C6H10O3 (P-1): calculated and measured properties

Volume. Calculations give 8.06 Å³/atom with r²SCAN+rVV10. In the lab it is 8.64 Å³/atom (153 K, diffraction).